DFT results

formula  symmetry  system  theory  remark  result  observed
orthorhombic BiF3  Pnma  treated as non-magnetic  r²SCAN+rVV10  -  mass density 8.35 g cm⁻³; cohesive energy 3.97 eV/atom  BiF3 (cubic D03 type, Fm-3m): density 8.73 g/cm³; BiF3 (phase not stated): cohesive energy 3.47 eV per atom (heats of formation)
YSbO4  P-1  -  r2SCAN  -  mean atomic volume 13 Å3/atom  -
orthorhombic CaRh  Cmcm  -  r2SCAN  the magnetic order is undecided  magnetization M 0.0 μB per atom  -
Nd4SbTe3  I4/mmm  -  r²SCAN+rVV10  -  mean atomic volume 32 Å3/atom  -
rhombohedral AuCrSe2  R-3m  -  HSE06  -  computed band gap 1.2 eV  -
Hg2WO4  C2/c  -  phonons at Γ and the response to a field (r²SCAN+U)  -  total (electronic + ionic) dielectric constant passed to AMSET 16.0; effective polar phonon frequency in energy units 32 meV  -
chalcopyrite CuGaS2  -  -  Boltzmann equation in r²SCAN  -  κL anisotropy (max/min) at room temperature from the r²SCAN phonon BTE 1.14; lattice thermal conductivity along the least conductive direction at room temperature (BTE, r2SCAN) 10.58 W/m·K; mean relative phonon linewidth at room temperature (r2SCAN) 2.8 %; orientation-averaged phonon thermal conductivity at room temperature from r²SCAN Boltzmann transport calculations 11.07 W/m·K  thermal conductivity 9.3 W/(m K) (295 K)
orthorhombic ordered Sn0.75Ge0.25O2  Immm  -  r²SCAN, quasi-harmonic to first order  -  αV/3 at room temperature (r2SCAN) 4.4 10⁻⁶/K; average linear thermal expansion coefficient from 300 to 1000 K calculated with r2SCAN 5.8 10⁻⁶/K; r2SCAN-calculated mean Grüneisen constant at room temperature 1.01; (∂P/∂T)_V at room temperature (r2SCAN) 2.67 MPa/K; linear thermal expansion coefficient along the a axis at room temperature (r2SCAN) 3.5 10⁻⁶/K; r2SCAN b-axis CTE at room temperature 4.5 10⁻⁶/K  -
monoclinic Er2Mn2C3  C2/m  -  r2SCAN  -  mean atomic volume 13 Å3/atom  -
orthorhombic SrMgSn  Pnma  -  r2SCAN  -  hyperbolic bandwidth 0.00 eV; CIE 1976 a,b chroma 2; CIE 1976 lightness (L*) 79; color coordinate a* -2; CIE b* 0.0; solar absorption efficiency of a flat surface 50 %  -
rhombohedral Tm3MgRh4  R-3m  -  r2SCAN  -  enthalpy of formation -0.9 eV/atom  -
rhombohedral Ti3MnCo4  R-3m  (01-18) face  r2SCAN  -  vacuum work function 4.4 eV  -
defect chalcopyrite CdGa2Se4  I-4  -  AMSET without the carriers' screening of phonons (r²SCAN's bands fitted to HSE06's, with spin-orbit coupling)  -  relative contribution of polar optical phonons to hole scattering in the pure crystal at 600 K 95 %; p-type power factor anisotropy at 600 K (AMSET, best-axis peak over worst-axis value at the same doping) 1.4; AMSET best-axis power factor S²σ at optimal hole doping at 600 K 11.2 μW/(cm K²); hole conductivity σp from AMSET (10¹⁹ holes/cm³, 600 K) 14 S/cm; AMSET carrier mobility at a p-type doping level of 10¹⁹ cm⁻³ and T = 600 K 8 cm² V⁻¹ s⁻¹  -
monoclinic ZnWO4  P2/c  -  r2SCAN  -  mass density 7.90 g cm⁻³; decomposition energy (negative if stable) -55 meV atom⁻¹; cohesive energy 5.59 eV/atom  density 7.87 g/cm³
Fe8Co2Si  C2/m  (010) surface  r2SCAN  -  vacuum work function 4.8 eV  -
BaLaGaO4  P212121  (120) surface  r2SCAN  -  surface energy γ 1.0 J/m2  -
MgScAlO4  R3m  (10-11) surface  r²SCAN+rVV10  -  surface energy γ 1.5 J/m2  -
orthorhombic CoNiSi  Pnma  double counting: fixed, kelvin: 600  r²SCAN+DMFT at 600 K with a fixed double counting  -  proportion of states on the magnetic ions at the poorer edge of the DMFT band gap, defined as 0 if the gap is absent or set by a broad band 0.00 %  -
tetragonal SrBi2Ta2O9  I4/mmm  (105) face  r²SCAN+rVV10  perhaps lowered by a distortion  surface energy γ 1.4 J/m2  -
orthorhombic MnFe2  Cmcm  -  r2SCAN  the magnetic order is undecided  magnetization M 3.1 μB per atom  -
half-Heusler ZrIrSb  -  temperature: 300  Boltzmann equation in r²SCAN  -  average lattice thermal conductivity at room temperature (r2SCAN) 19.48 W/m·K; lattice thermal conductivity along the least conductive direction at room temperature (BTE, r2SCAN) 19.48 W/m·K; κL anisotropy (max/min) at room temperature from the r²SCAN phonon BTE 1.00; mean phonon Γ/ω at room temperature (r2SCAN BTE) 0.30 %; relative coherence contribution to the lattice thermal conductivity at room temperature (BTE, r2SCAN) 0.24 %  thermal conductivity 9.5 W/(m K) (polycrystal, 97% dense, 300 K, laser flash)
Zr2CS MAX phase  -  (10-10) face  PBEsol  -  vacuum work function 3.5 eV  -
chalcopyrite CuAlSe2  -  -  r²SCAN+rVV10  -  magnetization M 0.0 μB per atom  -
rhombohedral Mn2Ru4GaGe  R-3m  -  r2SCAN  -  magnetization M 0.0 μB per atom  -
AlSiCN  P3m1  -  Boltzmann equation in r²SCAN  -  relative coherence contribution to the lattice thermal conductivity at room temperature (BTE, r2SCAN) 0.02 %; κL anisotropy (max/min) at room temperature from the r²SCAN phonon BTE 1.44; lattice thermal conductivity along the least conductive direction at room temperature (BTE, r2SCAN) 231.84 W/m·K; mean phonon Γ/ω at room temperature (r2SCAN BTE) 0.19 %; average lattice thermal conductivity at room temperature (r2SCAN) 300.16 W/m·K  -
CdBeTe2  I-42d  temperature: 300  Boltzmann equation in PBEsol  -  directionally averaged lattice thermal conductivity κl at room temperature from the phonon BTE with PBEsol force constants 6.81 W/m·K; smallest eigenvalue of κ_lat (PBEsol, phonon BTE, T = 300 K) 6.06 W/m·K; lattice thermal conductivity anisotropy κ_max/κ_min at room temperature (PBEsol, BTE) 1.19; phonon ⟨Γ/ω⟩ at room temperature (PBEsol, BTE) 0.77 %; κC/(κP + κC) at room temperature (PBEsol phonon BTE) 1.33 %  -
orthorhombic Na2VO3  Pnma  -  r2SCAN  the magnetic order is undecided  maximum local moment m_max 0.72 Bohr magnetons; saturation magnetization 0.16 T; energy of the lowest non-ferromagnetic order relative to the ferromagnetic state 0.0 meV per magnetic atom  -
trigonal Ca2GeO4  P-3m1  -  r2SCAN  -  incompressibility 88 GPa  -
tetragonal Ca2Ni6As5  I4/mmm  -  r2SCAN  -  enthalpy of formation -0.6 eV/atom  -
tetragonal MnAu4  I4/m  -  r2SCAN  -  absorption length at 30.4 nm (TDDFT) 9.6 nm; absorption length at 58.4 nm (TDDFT) 5.3 nm; TDDFT reflectance at 30.4 nm 2.11 %; TDDFT reflectance at 58.4 nm 16.1 %  -
Sc3NCl3  R-3  -  r2SCAN  -  difference in %R between polarizations (λ = 633 nm) 6 points  -
orthorhombic Ba3BiBr2  Immm  -  r²SCAN+rVV10  -  magnetization M 0.0 μB per atom  -